We ran DFT (r2SCAN) on SmAlGe in I41md and found that its V/N is 22 Å3/atom.
When Na5SbS4Br2 in Amm2, no. 38 is calculated with r²SCAN+rVV10, the V/N is 27 Å3/atom.
We ran r²SCAN+rVV10 on TlLaP2Se6 in P21/c, no. 14 and found that its V/N is 27 Å3/atom.
When Sc3RhPdPtGa3 in P-6, no. 174 is calculated with DFT (r2SCAN), the V/N is 17 Å3/atom.
We ran DFT (r2SCAN) on MgMnAl9 in P63/mmc, no. 194 and found that its V/N is 18 Å3/atom.
When Y2InNpO8 in Cmmm, no. 65 is calculated with DFT (r2SCAN), the V/N is 14 Å3/atom.
We ran DFT (r2SCAN) on Ba2IrZn in Amm2, no. 38 and found that its V/N is 32 Å3/atom.
When Sc6MgNi5 in Cmmm, no. 65 is calculated with DFT (r2SCAN), the V/N is 17 Å3/atom.
We ran r²SCAN+rVV10 on La2SnI8 in C2/m and found that its V/N is 41 Å3/atom.
We ran DFT (r2SCAN) on DyNiSn in P-62m, no. 189 and found that its V/N is 20 Å3/atom. In experiments on DyNiSn (Pnma), the volume is 20.26 Å³/atom (diffraction).
We ran r²SCAN+rVV10 on Rb2SnAsH in P21/m, no. 11 and found that its V/N is 31 Å3/atom.
When Rb2Cd2Po2S in C2/m is calculated with r²SCAN+rVV10, the V/N is 36 Å3/atom.